Simulation summary

formula & space group & system & method & remark & result & experiment \\
\hline
SiPI & Ima2 & - & PBE+D3(BJ) & - & unit-cell edge length a 5.897 Å; b-axis lattice constant 5.017 Å; c-axis lattice parameter 11.71 Å; crystal density 3.566 g/cc; avg. NN distance r$_{NN}$ 2.339 Å & - \\
cobalt monoboride & Pnma, no. 62 & pressurized to 5 GPa & DFT-r2SCAN & - & unit-cell edge length a 5.084 Å; b-axis lattice constant 3.031 Å; c-axis lattice parameter 3.870 Å; crystal density 7.768 g/cc; avg. NN distance r$_{NN}$ 1.944 Å; distance from boron to the closest atom in its first coordination shell 1.831 Å & CoB (Pnma): a = 5.247, b = 3.045, c = 3.954 Å (Guinier powder XRD, on the paper's own axes); CoB (Pnma) at ambient pressure: density 7.323 g/cm³ (X-ray) \\
Sr2NiTeO6 & I4/m & - & DFT-PBE & not the ground state & unit-cell edge length a 5.590 Å; c-axis lattice parameter 8.188 Å; crystal density 5.938 g/cc; avg. NN distance r$_{NN}$ 2.097 Å & Sr2NiTeO6 (monoclinic distorted perovskite, C2/m): density 6.15 g/cm³ (X-ray density, X-ray diffraction) \\
NbW$_{2}$MoSe$_{8}$ & Imm2, no. 44 & pressurized to 4.5 GPa & PBE+D3(BJ) & - & unit-cell edge length a 3.268 Å; b-axis lattice constant 24.28 Å; c-axis lattice parameter 5.664 Å; crystal density 8.779 g/cc; avg. NN distance r$_{NN}$ 2.524 Å; distance from niobium to the closest atom in its first coordination shell 2.545 Å & - \\
cubic perovskite CaHfO3 & Pm-3m & at 4 GPa & DFT-PBE & - & unit-cell edge length a 4.089 Å; crystal density 6.474 g/cc; avg. NN distance r$_{NN}$ 2.214 Å; distance from calcium to the closest atom in its first coordination shell 2.891 Å; distance from Ca to its farthest first-shell neighbor 2.891 Å; volumetric strain -2.269 % & - \\
IrAgCuIn & Pmmm, no. 47 & biaxial ε$_{∥}$ = -1.5%, (001) plane & DFT-r2SCAN & - & unit-cell edge length a 3.776 Å; b-axis lattice constant 3.877 Å; c-axis lattice parameter 4.233 Å; crystal density 12.82 g/cc; avg. NN distance r$_{NN}$ 2.706 Å; distance from iridium to the closest atom in its first coordination shell 2.706 Å & - \\
Ba$_{2}$Fe$_{4}$P$_{3}$As & Amm2, no. 38 & - & DFT-PBE & - & unit-cell edge length a 5.452 Å; b-axis lattice constant 5.451 Å; c-axis lattice parameter 12.37 Å & - \\
Hf$_{6}$TaC$_{7}$ & C2/m, no. 12 & - & DFT-PBE & - & unit-cell edge length a 10.84 Å; b-axis lattice constant 3.267 Å; c-axis lattice parameter 9.793 Å; crystal density 12.86 g/cc; avg. NN distance r$_{NN}$ 2.292 Å; lattice parameter β (conventional cell) 95.75 deg & - \\